Calculations on Mg2Co3Ga in R-3m (+1% biaxial strain in the (0001) plane) with r2SCAN (remark: without LO-TO splitting) yield a highest Γ-point phonon frequency of 327 cm⁻¹.
With HLE16, we obtain for monoclinic AgZrPO5 in C2/c a direction-averaged optical dielectric constant of 3.393 and a long-wavelength refractive index n_∞ averaged over polarisation directions of 1.842.
Calculations on tetragonal RbMgSb in P4/nmm (P = 1.5 GPa) with PBEsol yield a calculated E_gap of 1.07 eV.
Calculations on CaRhMnSi2 in I-4m2 with r2SCAN+rVV10 yield a volume per atom of 16.5 Å3/atom.
Calculations on tetragonal CsAgMgTe2 in I-4m2 with r2SCAN yield a hole effective mass (harmonic mean over directions) of 0.538 m₀.
With r2SCAN, we obtain for MgMnCo2 in P4/mmm a volume per atom of 12.5 Å3/atom.
With HSE06, we obtain for Ba2LaTaO6 in C2/m a calculated E_gap of 5.09 eV.
With r2SCAN+rVV10, we obtain for trigonal Co2AgAl in P3m1 (uniaxial [1-100] strain of +2%, laterally clamped) a magnetic moment per atom of 0.92 μB per atom.
Calculations on orthorhombic Cu2GeSTe2 in Imm2 (+3% uniaxial deformation along [001]) with PET-OMat-S (machine-learned potential) yield a volume per atom of 24.6 Å3/atom.
Calculations on hexagonal CdZrAg in P63/mmc with PBEsol yield an E_f of -0.17 eV/atom.
Calculations on 2H-Si0.5Ge0.5 (under biaxial strain of -2.4% in the (0001) plane) with GFN1-xTB (tight binding) yield a volume per atom of 22.4 Å3/atom.
Calculations on Rb2PdH6 in Fm-3m with r2SCAN yield an E_f of -0.29 eV/atom.
With HSE06, we obtain for monoclinic In2AlGaNAs3 in Cm (remark: without LO-TO splitting) a highest Γ-point phonon frequency of 605 cm⁻¹.
Calculations on tetragonal In2AlP2As in I-4m2 (under biaxial strain of +1.6% in the (001) plane) with PBEsol (remark: without LO-TO splitting) yield a highest Γ-point phonon frequency of 384 cm⁻¹.
Calculations on wurtzite BN with PBEsol yield an elastic stiffness c44 of 332.8 GPa, an ω_max(Γ) of the simulation cell of 1144 cm⁻¹, a ν_VRH of 0.123, a longitudinal wave speed c_L in a polycrystal of 16.09 km/s, a speed of sound (shear waves, polycrystal) of 10.55 km/s and a Debye temperature (elastic) of 1905 K. In the lab, it shows a longitudinal speed of sound of 16000 m/s (wurtzite, orientational average, inelastic X-ray scattering), a transverse speed of sound of 11450 m/s (wurtzite, orientational average, inelastic X-ray scattering) and a Debye temperature of 1460 K (w-BN (wurtzite)). In the lab, BN (cubic, F-43m) shows a Poisson's ratio of 0.15.
Calculations on monoclinic AgTl2TaO4 in Cm with PBEsol (remark: without LO-TO splitting) yield a highest Γ-point phonon frequency of 809 cm⁻¹.
Calculations on orthorhombic Y2MnRe3Al4C2 in Fmmm (keeping the Y2MnFe3Al4C2 lattice) with vdW-DF-cx yield a magnetic moment per atom of 0.10 μB per atom.
Calculations on Ir (+0.8% uniaxial deformation along [110]) with PBEsol yield a D(E) averaged from about 0.2 eV below to about 0.2 eV above E_F of 0.905 states/eV per atom, a mean Fermi speed of 7.950 10⁵ m/s, an unscreened plasma energy averaged over polarisation directions of 10.70 eV, a ρ × λ (directional average) of 3.687 10⁻¹⁶ Ω m², an E_strained − E_unstrained of 1.727 meV per atom and a stress along the uniaxial loading direction (positive for tension) of 4.838 GPa. Experimentally, Ir (Fm-3m) has a product of resistivity and mean free path of 3.8 10⁻¹⁶ Ω m² (film, 295 K, by Fuchs' model, Fuchs-Sondheimer fit of resistivity against thickness).
Calculations on tetragonal La6Sn3O2 in I4/mmm with PBEsol yield a calculated E_gap of 0.00 eV.
Calculations on tetragonal ordered Na1.5Li0.5Se in P-4m2 with PBEsol yield an electron effective mass of 0.24 m₀.
Calculations on MgPtPd2 in P4/mmm (+2% biaxial strain in the (001) plane, other dimensions held) with HSE06 (remark: without LO-TO splitting) yield a highest Γ-point phonon frequency of 237 cm⁻¹.
With r2SCAN+D3(BJ)-ATM, we obtain for rhombohedral RbTlS in R3m an ε(0) of 9.2.
Calculations on monoclinic CsCl2 in C2/m (keeping the CsBr2 lattice) with PET-OMat-S (machine-learned potential) (remark: without LO-TO splitting) yield a highest Γ-point phonon frequency of 360 cm⁻¹.
Calculations on orthorhombic LaAgPt2In2 in Cccm with PBEsol yield a Debye temperature (elastic) of 241.7 K.